First-principles data

Task: estimate the DFT-PBEsol result for ZnTiO₃ in P1̄ ((001)-plane biaxial strain: -1%).
Answer: lowest optical phonon at the zone centre (negative if imaginary) 92.61 cm⁻¹, mean electronic relative permittivity 4.045 and long-wavelength refractive index (mean over directions) 2.011

Task: estimate the vdW-DF-C09 result for Ag₂LiInBr₂Cl₄ in P1.
Answer: volume 23 Å³ per atom

Task: estimate the hybrid DFT (HSE06) result for VTaNbC₃ in P3̄m1.
Answer: volume 10 Å³ per atom

Q: What does hybrid DFT (HSE06) give for Ba₂SiTe₄ in P2₁/m?
A: The formation energy is -1.2 eV per atom.

Q: What does DFT (r2SCAN) give for MgHg₄SeTe₄ in R3m?
A: The volume is 34 Å³ per atom.

Q: What does PET-OMat-S (machine-learned potential) give for TaRuAs in F-43m?
A: The bulk modulus is 178 GPa.

Task: estimate the SevenNet-0 (machine-learned potential) result for SrNiSnN in P4/nmm.
Answer: volume 19 Å³ per atom

Q: What does DFT-PBEsol give for LiCdPTe4 in I-4?
A: The lowest optical phonon at the zone centre (negative if imaginary) is 23.86 cm⁻¹.

Q: What does PET-OMAD-S (machine-learned potential) give for B3 MgTe?
A: The volume is 33 Å³ per atom.
In the lab, MgTe (P63mc) shows a volume of 32.42 Å³/atom (diffraction).

Q: What does DFT-PBEsol give for Mg₃Zn₂Se₅ in I4̄m2 (+3% uniaxial deformation along [110]) (remark: without LO-TO splitting)?
A: The highest zone-center phonon frequency is 333 cm⁻¹.

Task: estimate the PET-OMat-S (machine-learned potential) result for Nb₆CuAg₃ in Amm2.
Answer: shear modulus (Hill average) 49.34 GPa, Young's modulus (Hill average) 132.8 GPa, highest zone-centre vibration of the computed cell 234.1 cm⁻¹, energy of mixing from Nb3Cu2 and Nb3Ag2 in the I4/mmm structure 15.20 meV/atom, Poisson's ratio (Hill average) 0.345 and longitudinal speed of sound in a polycrystal 4.841 km/s

Q: What does DFT (r2SCAN) give for CaSnF₆ in P312?
A: The static dielectric constant is 5.